Simulation summary

According to r2SCAN+rVV10, MgHg3Se4 (I-42m) has a volume of 28 Å³/atom.
According to r2SCAN+rVV10, Rb2CuTaSe4 (Fddd) has a volume of 30 Å³/atom. Measurements on it find a volume of 31.01 Å³/atom (diffraction).
According to r2SCAN+U, Sr5BiNi2O10 (I4/mmm) has a volume of 14 Å³/atom.
At the r2SCAN level, 211 MAX phase Nb2AlC shows a volume of 15 Å³/atom.
According to r2SCAN, LaAl3(BO3)4 (R32) has a volume of 9 Å³/atom.
At the r2SCAN level, Nd2MgRuO6 (P2_1/c) shows a volume of 12 Å³/atom.
At the r2SCAN+rVV10 level, Hg4Se3S (Pmn21) shows a volume of 28 Å³/atom.
At the r2SCAN level, YbBi2O4Br (P4/mmm) shows a volume of 17 Å³/atom. In experiments on YbBi2O4Br (P4/mmm), the volume is 16.91 Å³/atom (diffraction).